With DFT-PBE, we obtain for RbLaHfZrO6 [Amm2] (2 + 2 superlattice) an electron effective mass m* of 0.76 mₑ. Calculations on monoclinic ordered InI<sub>0.5</sub>Br<sub>0.5</sub> [C2/m] (2/2 superlattice) with DFT-PBE yield an electron effective mass m* of 0.21 mₑ. Calculations on monoclinic Cd<sub>3</sub>ZnTeSSe<sub>2</sub> [Pm] (2/2 superlattice) with DFT-PBE (remark: doubtful: the cells may differ in a second way, such as a distortion that only some of them made, so their differences needn't come from the stated change) yield an electron effective mass m* of 0.08 mₑ. Calculations on 4H-ZnS with GLLB-SC yield an electron effective mass m* of 0.21 mₑ. In the lab, ZnS (phase not stated) shows an electron mass of 0.28 m_e (at Γ). Calculations on tetragonal ordered Al<sub>0.5</sub>Ga<sub>0.5</sub>P [P-4m2] (4/4 superlattice) with DFT-PBE yield an electron effective mass m* of 0.38 mₑ. With DFT-PBEsol, we obtain for trigonal AlBNAs [P3m1] an electron effective mass m* of 0.26 mₑ. Calculations on ceria (CeO<sub>2</sub>) [Fm-3m] with mBJ (remark: doubtful) yield an electron effective mass m* of 4.15 mₑ. Calculations on hexagonal YScO<sub>3</sub> [P6<sub>3</sub>/mmc] with DFT (LDA) yield an electron effective mass m* of 0.91 mₑ. With DFT-PBE, we obtain for GdScO3 [P-3m1] (4 + 4 superlattice) (remark: doubtful) an electron effective mass m* of 8.33 mₑ. With DFT-PBEsol, we obtain for HfTiO4 [P-4m2] (remark: doubtful) an electron effective mass m* of 1.03 mₑ. With DFT-PBEsol, we obtain for trigonal ordered Ga<sub>0.5</sub>Al<sub>0.5</sub>As [P3m1] an electron effective mass m* of 0.07 mₑ. With DFT (LDA), we obtain for Al2SbAs [P-4m2] (1 + 1 superlattice) an electron effective mass m* of 0.16 mₑ. Calculations on wurtzite AlSb with PBE+D3(BJ) yield an electron effective mass m* of 0.16 mₑ. In experiments on AlSb (F-43m), the electron mass is 0.3 m_e (mean value). Calculations on rhombohedral CsLuSe<sub>2</sub> [R-3m] with DFT-PBEsol yield an electron effective mass m* of 0.41 mₑ. Calculations on tetragonal NaAgO [P-42m] (2/2 superlattice) with DFT-PBEsol yield an electron effective mass m* of 0.42 mₑ. Calculations on hexagonal MoWS<sub>2</sub>Se<sub>2</sub> [P-6m2] (1/1 superlattice) with PBE+D3(BJ) yield an electron effective mass m* of 0.64 mₑ. Calculations on HfZrGeSiO8 [P2] (2 + 2 superlattice) with DFT-r2SCAN (remark: doubtful) yield an electron effective mass m* of 2.91 mₑ. With r²SCAN+D4, we obtain for monoclinic InZnSiN<sub>3</sub> [Cc] an electron effective mass m* of 0.25 mₑ. Calculations on trigonal NaAlS<sub>2</sub> [P3m1] with DFT-PBEsol yield an electron effective mass m* of 0.25 mₑ. With DFT-PBEsol, we obtain for ScIn2GaN4 [R-3m] an electron effective mass m* of 0.29 mₑ. With GLLB-SC, we obtain for ZrSnS3Te [P2] (2 + 2 superlattice) an electron effective mass m* of 0.66 mₑ. Calculations on Sb2SSeI2 [Pmn21] with PBE+D3(BJ) yield an electron effective mass m* of 0.33 mₑ. Calculations on 4H-ZnSe [P63mc] with DFT-r2SCAN yield an electron effective mass m* of 0.12 mₑ. In the lab, ZnSe (F-43m) shows an electron mass of 0.17 m_e. Calculations on SnGeS2 [Cmc21] with DFT-PBEsol yield an electron effective mass m* of 0.30 mₑ. Calculations on tetragonal SrS<sub>2</sub> [I4/mmm] with DFT-r2SCAN yield an electron effective mass m* of 1.09 mₑ. With DFT-r2SCAN, we obtain for orthorhombic HfTiSi<sub>2</sub>O<sub>8</sub> [Cmmm] (2/2 superlattice) an electron effective mass m* of 0.95 mₑ. Calculations on monoclinic CsRbCu<sub>2</sub>S<sub>4</sub> [C2/m] (2/2 superlattice) with r²SCAN+D3(BJ) yield an electron effective mass m* of 0.85 mₑ. With DFT-PBEsol, we obtain for B2 RbBr an electron effective mass m* of 0.30 mₑ. Calculations on trigonal WMoS<sub>2</sub>Te<sub>2</sub> [P3m1] with PBE+D3(BJ) yield an electron effective mass m* of 0.50 mₑ. Calculations on triclinic ZrTiSi<sub>2</sub>N<sub>4</sub>O<sub>2</sub> [P1] (1/1 superlattice) with WC yield an electron effective mass m* of 2.42 mₑ. With DFT-PBEsol, we obtain for MgZnHgTe3 [Imm2] an electron effective mass m* of 0.07 mₑ. Calculations on hexagonal InGaO<sub>3</sub> with DFT-PBEsol yield an electron effective mass m* of 0.19 mₑ.